{"compound": "HfZrN2", "space_group": "P4/mmm", "system": "on the lattice of HfTiN2", "method": "MACE-MPA-0 (machine-learned potential)", "G_Hill [GPa]": 175.2, "Young's modulus E in the Hill approximation [GPa]": 464.2, "elastic stiffness coefficient c11 [GPa]": 651.1, "elastic stiffness coefficient c12 [GPa]": 412.1, "elastic stiffness coefficient c13 [GPa]": 246.3, "elastic stiffness coefficient c33 [GPa]": 857.3}
{"compound": "Gd4CoPb8", "space_group": "Pmm2", "method": "PBE+U", "magnetic moment per atom [μB per atom]": 2.23}
{"compound": "niobium", "space_group": "Fm-3m", "method": "LAK", "DOS near EF (about ±0.2 eV) [states/eV per atom]": 1.329, "mean carrier speed at the Fermi energy [10⁵ m/s]": 5.023}
{"compound": "GaAlP2", "space_group": "P-4m2", "method": "PET-OMAD-S (machine-learned potential)", "bulk modulus K [GPa]": 81}
{"compound": "CdZnSSe", "space_group": "Pmm2", "system": "+0.8% equibiaxial strain in (001)", "method": "SevenNet-0 (machine-learned potential)", "strain energy [meV per atom]": 0.488, "average of the two in-plane principal stresses (tension taken as positive) [GPa]": 0.391}
{"compound": "CaZn2PSb", "space_group": "P3m1", "method": "PET-MAD-S 1.6 (machine-learned potential)", "remark": "without LO-TO splitting", "highest optical phonon frequency at Γ [cm-1]": 251}
{"compound": "zinc blende copper(I) bromide", "method": "SevenNet-0 (machine-learned potential)", "mean atomic volume [Å3/atom]": 23.1, "lab value": "volume 23.03 Å³/atom (diffraction)"}
{"compound": "MnCo", "space_group": "P4/mmm", "system": "-3% equibiaxial strain in (110)", "method": "PBEsol", "mean atomic volume [Å3/atom]": 9.8}
{"compound": "Hf3NbO8", "space_group": "I-42m", "system": "uniaxial strain ∥ [001]: -0.5%", "method": "PBEsol", "mean atomic volume [Å3/atom]": 10.8}
{"compound": "Mn5ZnO8", "space_group": "F-43m", "method": "vdW-DF-C09", "DOS near EF (about ±0.4 eV) [states/eV per atom]": 0.608, "spin polarization near the Fermi level [%]": -63.71, "largest single-site spin moment (m_max) [μB]": 4.103}
{"compound": "MnCrC2", "space_group": "Amm2", "method": "PET-OMat-S (machine-learned potential)", "formation energy per atom [eV/atom]": 0.36}
{"compound": "Sn2PbSi", "space_group": "R3m", "method": "PBE", "elastic stiffness coefficient c13 [GPa]": 21.49, "elastic stiffness coefficient c33 [GPa]": 72.20, "elastic stiffness coefficient c44 [GPa]": 19.47, "Voigt-Reuss-Hill Poisson ratio ν_VRH": 0.271, "isotropic aggregate VP [km/s]": 3.340, "transverse sound velocity vt of the polycrystalline aggregate [km/s]": 1.871}
{"compound": "bcc tantalum", "method": "rev-vdW-DF2", "theoretical electronic band gap [eV]": 0.00, "lab value": "band gap 0 eV (a metal, no gap)"}
{"compound": "Ti2NbVN4", "space_group": "C2/m", "method": "PBE", "DOS near EF (about ±0.2 eV) [states/eV per atom]": 0.476}
{"compound": "ZrSiO4", "space_group": "I-4m2", "system": "on the lattice of ZrTiO4", "method": "GW (G0W0@PBE)", "theoretical electronic band gap [eV]": 5.01, "lab value": "unstrained ZrSiO4 (amorphous): band gap 6.0 eV"}
{"compound": "fluorite-type silica", "space_group": "Fm-3m", "system": "under 8 GPa pressure", "method": "PBE", "enthalpy with the Pa-3 phase taken as zero [meV per atom]": 711.4}
{"compound": "NaLiNb2O6", "space_group": "R3", "method": "r2SCAN", "remark": "doubtful: it includes the strain energy of another functional's geometry", "formation energy per atom [eV/atom]": -2.80}
{"compound": "HfTi3O8", "space_group": "P2/m", "system": "-0.5% biaxial strain in the (100) plane", "method": "LDA", "hole effective mass (harmonic mean over directions) [mₑ]": 2.258, "strain energy [meV per atom]": 0.584, "average of the two in-plane principal stresses (tension taken as positive) [GPa]": -1.570}
{"compound": "L12 Pd3Fe", "method": "PW91", "mean atomic volume [Å3/atom]": 14.7}
{"compound": "Hf2ZrTaSi4", "space_group": "Pmm2", "method": "r2SCAN", "mass per unit volume [g cm⁻³]": 8.921, "average nearest-neighbor distance [angstrom]": 2.658, "lattice parameter a [angstrom]": 3.761, "cell length b [angstrom]": 7.527, "c-axis length [angstrom]": 4.877, "average of the 6 shortest interatomic distances from the Ta site [angstrom]": 2.648}
{"compound": "clinopyroxene calcium magnesium metasilicate", "method": "rigid-ion Morse (force field)", "mean atomic volume [Å3/atom]": 11.3, "lab value": "volume 10.97 Å³/atom (diffraction)"}
{"compound": "CsLuMn2O6", "space_group": "P-6m2", "system": "under 6 GPa pressure", "method": "SCAN", "magnetic moment per atom [μB per atom]": 0.60}
{"compound": "SrCaTi2O6", "space_group": "P4/mmm", "method": "PBEsol", "theoretical lowest direct bandgap [eV]": 2.174}
{"compound": "Ni3Pd", "space_group": "Fm-3m", "system": "under 2.5 GPa pressure", "method": "PBEsol", "magnetic moment per atom [μB per atom]": 0.48, "lab value": "Ni0.75Pd0.25 (alloy, Fm-3m) at ambient pressure: saturation moment per atom 0.59 μB"}
{"compound": "AlGaHfMoO8", "space_group": "Cm", "system": "(010)-plane biaxial strain: +2.4%, cell clamped out of plane", "method": "PET-MAD-S 1.6 (machine-learned potential)", "strain energy [meV per atom]": 15.51, "average of the two in-plane principal stresses (tension taken as positive) [GPa]": 7.760}
{"compound": "HfTi2VO8", "space_group": "P-4m2", "system": "+2.4% biaxial strain in the (001) plane", "method": "PET-OMat-S (machine-learned potential)", "mean atomic volume [Å3/atom]": 12.5}
{"compound": "alpha-rhombohedral boron", "system": "-2.4% equibiaxial strain in (10-10)", "method": "LDA", "electron effective mass [mₑ]": 2.51, "lab value": "unstrained B (β-rhombohedral, R-3m): electron mass 4.5 m_e"}
{"compound": "AlP5N6", "space_group": "P-6m2", "method": "PBEsol+D3(BJ)", "theoretical electronic band gap [eV]": 0.00}
{"compound": "SbBN2", "space_group": "Pmmn", "method": "PBE", "mass per unit volume [g cm⁻³]": 5.494, "average nearest-neighbor distance [angstrom]": 1.642, "lattice parameter a [angstrom]": 2.734, "cell length b [angstrom]": 4.644, "c-axis length [angstrom]": 7.643, "average of the 3 shortest interatomic distances from the Sb site [angstrom]": 2.272}
{"compound": "PbNb2O6", "space_group": "R3", "method": "PBE", "electron effective mass [mₑ]": 4.02}
{"compound": "Nb2WTiO8", "space_group": "Pmmm", "method": "PET-OMat-S (machine-learned potential)", "remark": "without LO-TO splitting", "highest optical phonon frequency at Γ [cm-1]": 678}
{"compound": "GeSiN2O", "space_group": "Cc", "system": "uniaxial strain ∥ [010]: +2%", "method": "PBEsol", "remark": "without LO-TO splitting", "highest optical phonon frequency at Γ [cm-1]": 986}